First-principles data

| Crystal | Symmetry | Case | Functional | Volume [Å³/atom] | experiment |
|---|---|---|---|---|---|
| Fe5Li3O8 | P21/m | - | r2SCAN+U | 9.5 | - |
| B6LiTi2 | C2/m | - | GGA-PBEsol | 8.4 | - |
| ordered Sn0.125Ge0.5Si0.375 | I-42m | - | r2SCAN+rVV10 | 22.7 | - |
| SrPtO3 | P63cm | - | r²SCAN | 14.0 | - |
| Cu4S4Ti | I-42m | - | HSE | 17.7 | - |
| KPt8Si8 | P422 | - | r²SCAN | 18.8 | - |
| CaMg26O27 | Fm-3m | - | r2SCAN+rVV10 | 9.4 | - |
| MnSbTa | F-43m | - | r²SCAN | 18.4 | - |
| Eu4Hf13N21 | P3 | - | r²SCAN | 14.0 | - |
| InPt | P6/mmm | - | r²SCAN | 20.5 | - |
| Pt2W | Immm | - | GGA-PBEsol | 15.0 | - |
| Al7Au23CuILa16 | P1 | - | r²SCAN | 24.3 | - |
| BaSrBe4N4 | P4/mmm | - | r2SCAN+rVV10 | 10.3 | - |
| K2MoO3S | C2/m | - | r²SCAN | 20.4 | - |
| Ti6Sn2H | I4/mmm | no spin | r²SCAN | 16.0 | - |
| NaSe2Si | C2/m | - | r²SCAN | 28.0 | - |
| Br2Cl6HfI4Mo6S14 | C2/m | - | r2SCAN+rVV10 | 26.5 | - |
| Ir2Pt3W3 | Amm2 | - | r²SCAN | 15.0 | - |
| F15LiTiV2 | R3c | - | r2SCAN+U+rVV10 | 11.8 | - |
| La5Mg | P4/mmm | - | r²SCAN | 36.4 | - |
| GaLaN3Y | C2/c | - | r2SCAN+rVV10 | 14.4 | - |
| RbHTe2O6F2 | P1 | - | r2SCAN+rVV10 | 15.7 | - |
| Ag2AsCsS3Se | P1 | - | r2SCAN+rVV10 | 25.9 | - |
| AgBa2Br3 | P21/m | - | r2SCAN+rVV10 | 34.1 | - |
| CaCuLiSi | Pmmn | - | r²SCAN | 18.2 | - |
| OSiSr3 | P63cm | - | HSE | 26.0 | OSiSr3 (Pnma): volume 25.54 Å³/atom (diffraction) |
| Sc4Zr3O12 | R-3 | - | HSE | 11.6 | - |
| LiMn2Si2Te6 | P312 | - | r²SCAN | 27.2 | - |
| Be2N2Ti | P63/mmc | - | r²SCAN | 7.5 | - |
| Cd14SnTe16 | P-42m | - | r2SCAN+rVV10 | 34.9 | - |
| NaTa4Sb2 | I4/mmm | - | r2SCAN+rVV10 | 20.8 | - |
| BaB2C2 | P4/mbm | - | r²SCAN | 13.3 | - |